DFT results

LaGe₃ [#166] was studied in r²SCAN, where its volume per atom equals 22.0 Å3/atom.

Within HSE06, ordered Ga₀.₅Al₀.₅P [#115] is found to have a volume per atom of 20.5 Å3/atom.

Within r2SCAN+rVV10, ordered HgI₁.₅Br₀.₅ [#8] is found to have a volume per atom of 37.4 Å3/atom.

Within r2SCAN+rVV10, Ca3SiO [Pnma] is found to have a volume per atom of 20.6 Å3/atom. Measurements on Ca3SiO (Pnma) find a volume of 20.98 Å³/atom (diffraction).

Within r2SCAN+rVV10, TlI₅ [#71] is found to have a volume per atom of 44.4 Å3/atom.

YAB (YAB) [#155] was studied in r2SCAN+rVV10, where its volume per atom equals 8.9 Å3/atom. Experiment gives it a volume of 9.03 Å³/atom (diffraction).

KAu₃Ge [#99] was studied in GGA-PBE, where its volume per atom equals 24.1 Å3/atom.

SrZn₄O₅ [#38] was studied in HSE06, where its volume per atom equals 12.8 Å3/atom.

LiSc₄Se₅ [#87] was studied in r2SCAN+rVV10, where its volume per atom equals 20.0 Å3/atom.

Within GGA-PBE, CaNd3ON3 [P4/mmm] is found to have a volume per atom of 16.7 Å3/atom.

Within r2SCAN+rVV10, BaZnI [#164] is found to have a volume per atom of 38.4 Å3/atom.

Within r²SCAN, ZrBe [Pm-3m] is found to have a volume per atom of 15.8 Å3/atom.

Within HSE06, zinc-blende GaP [F-43m] is found to have a volume per atom of 20.4 Å3/atom. In experiments on it, the volume is 20.24 Å³/atom (diffraction).

Within r²SCAN, PbTa2Se4 [R3m] is found to have a volume per atom of 23.9 Å3/atom.

barium tellurite [#11] was studied in r²SCAN, where its volume per atom equals 18.8 Å3/atom. When it is measured, the volume is 18.76 Å³/atom (diffraction).

AgSnF₃ [#161] was studied in r2SCAN+rVV10, where its volume per atom equals 15.1 Å3/atom.

Within r2SCAN+rVV10, titanium monosulfide [#194] is found to have a volume per atom of 14.7 Å3/atom. In experiments on it, the volume is 15.18 Å³/atom (diffraction).

Within r²SCAN, bismuth scandate [#160] is found to have a volume per atom of 14.7 Å3/atom. When BiScO3 (C2) is measured, the volume is 13.73 Å³/atom (diffraction).

cesium dimolybdate [#14] was studied in r²SCAN, where its volume per atom equals 19.3 Å3/atom.

RbRa₄BaAg₂ [#123] was studied in r2SCAN+rVV10, where its volume per atom equals 52.6 Å3/atom.

RbLuHgSe₃ [#63] was studied in r2SCAN+rVV10, where its volume per atom equals 28.5 Å3/atom.

LaMg₃NiIn [#63] was studied in GGA-PBE, where its volume per atom equals 23.0 Å3/atom.

c-titanium disulfide was studied in r2SCAN+D4, where its volume per atom equals 19.4 Å3/atom. As measured, TiS2 (C2/m) has a volume of 39.12 Å³/atom (diffraction).

CaGa₂ [#194] was studied in r²SCAN, where its volume per atom equals 21.0 Å3/atom.

AuSnSb [#198] was studied in r²SCAN, where its volume per atom equals 25.0 Å3/atom.

Y₂InH₂ [#139] was studied in r²SCAN, where its volume per atom equals 17.5 Å3/atom.

Within r²SCAN, silver bismuth sulfide [#166] is found to have a volume per atom of 22.2 Å3/atom. Experiment gives AgBiS2 (P-3m1) a volume of 22.79 Å³/atom (diffraction).

MnRh₂H [#119] was studied in r²SCAN, where its volume per atom equals 11.2 Å3/atom.

Within r²SCAN, MgThN₂ [#141] is found to have a volume per atom of 15.6 Å3/atom.

Within GGA-PBE, KHg₄ [#139] is found to have a volume per atom of 33.4 Å3/atom.

Fe₃PtAl₂ [#164] was studied in GGA-PBE, where its volume per atom equals 12.9 Å3/atom.

NaBiSe₂ [#166] was studied in r2SCAN+rVV10, where its volume per atom equals 26.4 Å3/atom.